First-principles data

At the DFT-PBEsol level, La$_{2}$Fe$_{3}$MoC$_{4}$ in C222, No. 21 shows an electronic DOS in a window of about ±0.4 eV centered on the Fermi energy of 0.787 states/eV per atom, a shear modulus (VRH average) of 49.32 GPa, a Young's modulus (Voigt–Reuss–Hill average) of 131.6 GPa, a highest Gamma-point phonon wavenumber of the calculated cell of 638.0 cm⁻¹, an E$_{mix}$ (ref. LaFe$_{2}$C$_{2}$ and LaMo$_{2}$C$_{2}$, both I4/mmm) of 67.27 meV atom⁻¹ and a Poisson's ratio ν$_{H}$ in the Hill approximation of 0.334.
At the SevenNet-l3i5 (machine-learned potential) level, Ag$_{2}$CuSn in Amm2, No. 38 shows an atomic volume of 19.0 Å³ per atom.
According to GAM, RbBaBi in P6$_{3}$/mmc, No. 194 has an E$_{f}$ of -0.43 eV per atom.
At the MACE-MPA-0 (machine-learned potential) level, Y$_{2}$Mn$_{2}$Ga in Cmmm, No. 65 (remark: without LO-TO splitting) shows a highest-frequency Γ mode without LO–TO splitting of 213 cm⁻¹.
According to GFN1-xTB (tight binding), Ga3Al2P4As in R3m has a shear modulus (VRH average) of 36.56 GPa, a Young's modulus (Voigt–Reuss–Hill average) of 92.88 GPa, a C11 of 123.0 GPa, a C12 of 44.02 GPa, a C13 of 35.49 GPa and a C33 of 130.2 GPa.
According to DFT-PBEsol, PtPbAsO$_{6}$ in P312, No. 149 (remark: without LO-TO splitting) has a highest-frequency Γ mode without LO–TO splitting of 646 cm⁻¹.
At the hybrid DFT (HSE06) level, Ga$_{5}$As$_{3}$Se$_{3}$ in Pmm2, No. 25 shows a calculated band gap of 1.45 eV. In experiments on Ga2.5As1.5Se1.5 (alloy, sphalerite, F-43m), the band gap is 1.6 eV (conductivity and Hall vs temperature).
According to DFT-PBEsol, cotunnite-type PbBr$_{2}$ in Pnma, No. 62 has a calculated lowest direct band-gap energy E$_{dir}$ of 3.170 eV. Experimentally, it has a band gap of 4.1 eV (8 K, two-photon excitation spectroscopy).